DFT results

NiCu$_2$Al [F-43m] by PBEsol (remark: without LO-TO splitting) -> ω$_{max}$(Γ) 315 cm-1
NbTa$_2$C$_3$ [I4/mmm] by PBEsol (remark: without LO-TO splitting) -> ω$_{max}$(Γ) 644 cm-1
TiMoN2 [P-6m2] by r2SCAN (remark: without LO-TO splitting) -> ω$_{max}$(Γ) 597 cm-1
CsCl-type ZrZn by PBEsol (remark: without LO-TO splitting) -> ω$_{max}$(Γ) 180 cm-1
rock-salt RbI [Fm-3m] by PBEsol (remark: without LO-TO splitting) -> ω$_{max}$(Γ) 74 cm-1; vs experiment: RbI (Fm-3m): highest zone-centre phonon = 76 cm⁻¹ (film, far-infrared transmission)
ScGaN$_2$ [R-3m] by PBEsol (remark: without LO-TO splitting) -> ω$_{max}$(Γ) 638 cm-1
NaInSe$_2$ [I4/mcm] by PET-OMAD-S (machine-learned potential) (remark: without LO-TO splitting) -> ω$_{max}$(Γ) 235 cm-1
hcp silver, +1% biaxial strain in the (0001) plane by r2SCAN (remark: without LO-TO splitting) -> ω$_{max}$(Γ) 167 cm-1
AgAuS [Cmcm] by PET-OMAD-S (machine-learned potential) (remark: without LO-TO splitting) -> ω$_{max}$(Γ) 324 cm-1
NbSiC [P4/nmm] by PBEsol (remark: without LO-TO splitting) -> ω$_{max}$(Γ) 695 cm-1
YRu2P2 [I4/mmm] by PET-OMAD-S (machine-learned potential) (remark: without LO-TO splitting) -> ω$_{max}$(Γ) 450 cm-1
NaCl-type sodium bromide, at 4 GPa by PET-OMAD-S (machine-learned potential) (remark: without LO-TO splitting) -> ω$_{max}$(Γ) 185 cm-1; vs experiment: NaBr (Fm-3m): highest zone-centre phonon = 135 cm⁻¹ (film, far-infrared transmission)
hexagonal tungsten carbide, +1% biaxial strain in the (0001) plane by SevenNet-0 (machine-learned potential) (remark: without LO-TO splitting) -> ω$_{max}$(Γ) 456 cm-1
α-NiS [P63/mmc] by PET-OMat-S (machine-learned potential) (remark: without LO-TO splitting) -> ω$_{max}$(Γ) 245 cm-1; vs experiment: NiS (R3m): highest zone-centre phonon = 370 cm⁻¹ (Raman)
LaAgPb2 [P4/nmm] by PBEsol (remark: without LO-TO splitting) -> ω$_{max}$(Γ) 133 cm-1
HfTiN2 [P-6m2] by PET-OMAD-S (machine-learned potential) (remark: without LO-TO splitting) -> ω$_{max}$(Γ) 680 cm-1
Ga$_3$NP$_2$ [I-4m2], -0.75% biaxial strain in the (001) plane by PBEsol (remark: without LO-TO splitting) -> ω$_{max}$(Γ) 488 cm-1
zinc-blende mercury selenide, at 2 GPa by PBEsol (remark: without LO-TO splitting) -> ω$_{max}$(Γ) 136 cm-1; vs experiment: HgSe (F-43m) at ambient pressure: highest zone-centre phonon = 133 cm⁻¹ (90 K, Raman scattering)
alpha-ThSi2-type lanthanum disilicide by PET-OMAD-S (machine-learned potential) (remark: without LO-TO splitting) -> ω$_{max}$(Γ) 419 cm-1
zinc-blende AlAs [F-43m], +1.5% biaxial strain in the (110) plane, other dimensions held by GFN1-xTB (tight binding) (remark: without LO-TO splitting) -> ω$_{max}$(Γ) 321 cm-1; vs experiment: unstrained AlAs (zinc blende, F-43m): highest zone-centre phonon = 363 cm⁻¹ (Raman)
YGaN$_2$ [P3m1] by PET-OMat-S (machine-learned potential) (remark: without LO-TO splitting) -> ω$_{max}$(Γ) 601 cm-1
HfZrBSi [P4/mmm] by MACE-MPA-0 (machine-learned potential) (remark: without LO-TO splitting) -> ω$_{max}$(Γ) 406 cm-1
MgZnO$_2$ [R-3m] by PBEsol (remark: without LO-TO splitting) -> ω$_{max}$(Γ) 535 cm-1
CoSbS [P213] by PBEsol (remark: without LO-TO splitting) -> ω$_{max}$(Γ) 350 cm-1